Computed values

Experiment gives Au2O3 (Fdd2) a formation enthalpy of -13 kJ/mol (by differential scanning calorimetry). PBE+D4 gives Au2O3 (Fdd2) (remark: doubtful: it includes the strain energy of another functional's geometry) an E_form of -0.10 eV/atom. PET-OMAD-S (machine-learned potential) predicts that WSnS4 (#74) has an E_form of -0.47 eV/atom. SevenNet-0 (machine-learned potential) gives a 2D form of Bi3SbSeTe5 (#8) (1 layer) (remark: doubtful: it includes the strain energy of another functional's geometry) an E_form of -0.25 eV/atom. PET-OMat-S (machine-learned potential) gives LaCe2Ir9 (#160) an E_form of -0.58 eV/atom. SevenNet-0 (machine-learned potential) gives MgZn2Cd3O6 (#8) an E_form of -1.45 eV/atom. r2SCAN gives Cu2In2HfSnO8 (Imm2) an E_form of -1.76 eV/atom. PBE predicts that Y2Sc2InGa2N7 (#44) (remark: doubtful: it includes the strain energy of another functional's geometry) has an E_form of -0.91 eV/atom. Experimentally, ZnS (β, F-43m) has a formation enthalpy of -203 kJ/mol. r2SCAN predicts that wurtzite zinc(II) sulfide (#186) has an E_form of -1.00 eV/atom. PBE gives ordered Mg0.2Zn0.8S0.6Se0.4 (#160) an E_form of -0.87 eV/atom. LDA predicts that Ge3SSeTe (P3m1) (remark: doubtful: it includes the strain energy of another functional's geometry) has an E_form of -0.21 eV/atom. PBE gives RuSeTe (Pmn21) an E_form of -0.34 eV/atom. PBEsol gives AlInGa4As6 (#8) an E_form of -0.31 eV/atom. PBEsol gives CoNi2Si6 (Immm) an E_form of -0.53 eV/atom. PBE gives Hg3SeTe2 (I-4m2) (remark: doubtful: it includes the strain energy of another functional's geometry) an E_form of -0.16 eV/atom. PBEsol gives Pb3Sn2Se3S2 (Cm) an E_form of -0.50 eV/atom. LDA predicts that MnNiAs2O6 (#160) has an E_form of -1.36 eV/atom.